1. ordered KBr0.75Cl0.25 (space group Im-3m, No. 229): r2SCAN+D4 εs 8.5
2. intermetallic ScIr (space group Pm-3m, No. 221), fixed LuIr cell: DFT (r2SCAN) (remark: without LO-TO splitting) highest optical phonon frequency at Γ 161 cm-1
3. LiPtGa2 (space group Fm-3m): DFT-PBE electronic DOS in a window of about ±0.2 eV centered on the Fermi energy 0.232 states/eV per atom, average electron speed at the Fermi level 10.54 10⁵ m/s
4. ZnSnO3 (space group Cm): MACE-MPA-0 (machine-learned potential) formation energy -1.54 eV/atom
5. Mg2Cd2HgSe5 (space group P3m1): HSE06@PBE calculated Eg^dir 0.994 eV
6. LaAgO3 (space group R-3c), started as R3c: DFT (r2SCAN) (remark: doubtful) electronic DOS in a window of about ±0.2 eV centered on the Fermi energy 0.179 states/eV per atom
7. Ga2SeS (space group P63mc), +1.5% biaxial strain in the (0001) plane: PBE+D3(BJ) a 3.734 angstrom, unit-cell parameter c 15.56 angstrom, mass per unit volume 4.428 g cm⁻³, ⟨dNN⟩ 2.421 angstrom, shortest center-to-vertex distance in the Se coordination polyhedron 2.464 angstrom, longest Se bond length in the first coordination shell 2.464 angstrom
8. ordered Ga0.4Al0.6As (space group I-4m2, No. 119), under an applied pressure of 6 GPa: PW91 calculated Eg^dir 1.456 eV
9. cubic MnTi2O4: DFT-PBEsol net magnetic moment μ 0.53 μB/atom
10. magnesium zinc oxide MgZn2O3 (space group P63mc, No. 186): PW91 electron effective mass 0.22 m0
11. ordered Al1.5Ga0.5O3 (space group R-3, No. 148), biaxial ε∥ = -2%, (0001) plane: DFT-PBEsol E_strain 12.74 meV atom⁻¹, average in-plane stress (tensile positive) -11.45 GPa
12. tin telluride (space group R-3m, No. 166), fixed GeTe cell: DFT (r2SCAN) (remark: doubtful) electronic DOS in a window of about ±0.2 eV centered on the Fermi energy 0.127 states/eV per atom
13. Sn2CGe (space group P-4m2), at 6 GPa: PBE+D3(BJ)+SOC mean atomic volume 20.6 Å³ per atom
14. MoReTe4, sheet: DFT-PBEsol electronic DOS in a window of about ±0.2 eV centered on the Fermi energy 0.364 states/eV per atom
15. Na2H2OTe (space group Pm, No. 6): HSE06@PBE calculated bandgap 2.08 eV
16. Hf2CAl (space group Imm2, No. 44): DFT-PBEsol mean atomic volume 15.2 Å³ per atom
17. MoSiC2 (space group R3m, No. 160): PET-MAD-S 1.6 (machine-learned potential) modulus of rigidity (Hill average) 108.5 GPa, E_VRH 278.3 GPa, C11 387.8 GPa, C12 127.0 GPa, C13 115.0 GPa, C33 435.1 GPa
18. SnBrI, nanosheet, fixed PbBrI cell: DFT (r2SCAN) (remark: doubtful) ionization potential 6.22 eV
19. hexagonal lithium iodide, biaxial ε∥ = +1.2%, (0001) plane: DFT-PBE calculated bandgap 4.30 eV; vs observed: LiI (P63mc): optical gap = 6.12 eV (film, exciton spectrum)
20. Ca2Si3C (space group R32, No. 155): DFT (r2SCAN) calculated bandgap 0.00 eV
21. bismuth diselenide (space group C2/m, No. 12): PBE+D3(BJ) directionally averaged hole effective mass (harmonic mean) 0.217 m0
22. InGaAl2AsSb3 (space group Pm), +2% uniaxial strain along [010]: DFT (r2SCAN) longest As bond length in the first coordination shell 2.589 angstrom, mean strain normal to the load axis -0.479 %
23. silver indium selenide (space group P3m1, No. 156): DFT-PBEsol formation energy -0.30 eV/atom; vs observed: AgInSe2 (I-42d): formation enthalpy = -241.8 kJ/mol
24. FeGa2P3O12 (space group C2, No. 5): DFT (r2SCAN) net magnetic moment μ 0.28 μB/atom
25. intermetallic WCu5 (space group P6322, No. 182): DFT-PBEsol (remark: doubtful: it includes the strain energy of another functional's geometry) formation energy 0.34 eV/atom
26. manganese nickel phosphide MnNiP (space group P-62m, No. 189), biaxial ε∥ = +0.8%, (10-10) plane: DFT-PBEsol net magnetic moment μ 0.75 μB/atom
27. scandium indium nitride Sc2InN3 (space group Immm, No. 71), biaxial ε∥ = +1.2%, (001) plane: DFT-PBEsol (remark: without LO-TO splitting) highest optical phonon frequency at Γ 541 cm-1
28. cristobalite-like boron phosphate, -1% [110] uniaxial strain: DFT (r2SCAN) εs 4.8
29. copper tantalum sulfide CuTaS3 (space group Pnma, No. 62), biaxial ε∥ = +1.2%, (001) plane: DFT-PBEsol mean atomic volume 19.3 Å³ per atom; vs observed: unstrained CuTaS3 (Pnma): volume = 19.80 Å³/atom (diffraction)
30. intermetallic TiCuAl2 (space group Imm2, No. 44): DFT-PBE a 2.738 angstrom, lattice parameter b 8.868 angstrom, unit-cell parameter c 4.966 angstrom, mass per unit volume 4.555 g cm⁻³, ⟨dNN⟩ 2.657 angstrom, shortest center-to-vertex distance in the Cu coordination polyhedron 2.631 angstrom
31. Hf3MoNb2N6 (space group P-3m1): DFT-PBEsol calculated bandgap 0.00 eV
32. Ca2InVO6 (space group P21/c): DFT-PBE formation energy -2.39 eV/atom